ZnMg6S7 [R-3m, no. 166], ε_[0001] = +2%, uniaxial
functional: r²SCAN+D3(BJ)
directionally averaged hole effective mass (harmonic mean): 0.968 mₑ

Ti3C2Si [P63/mmc], -0.5% uniaxial strain along [1-100]
functional: GGA-PBEsol
volume: 12 Å3/atom
expt.: unstrained Ti3C2Si (P63/mmc): volume = 12.06 Å³/atom (diffraction)

ordered NiGe0.5Si0.5 [P21, no. 4]
functional: GGA-PBE
volume: 12 Å3/atom

ordered PbS0.75Te0.25 [R-3m, no. 166]
functional: r²SCAN+rVV10
calculated band gap: 0.8 eV

Pb4S3Se [R-3m]
functional: r²SCAN
volume: 27 Å3/atom

GaCuRe2 [P4/mmm, no. 123], in the Re2AgGa lattice
functional: GGA-PBE
N(E) within ~0.2 eV of EF: 0.677 states/eV per atom
average electron speed at the Fermi level: 3.867 10⁵ m/s

Mg3ZnSe4 [Pm-3m]
functional: GGA-PBE
remark: doubtful
N(E) within ~0.2 eV of EF: 0.054 states/eV per atom

GaAgSSe [R3m, no. 160], in the InGaSSe lattice
functional: PBE+D3(BJ)
calculated band gap: 0.0 eV
expt.: GaAgSSe (alloy, I-42d): band gap = 2.33 eV (nanostructure, UV-vis absorption edge extrapolation)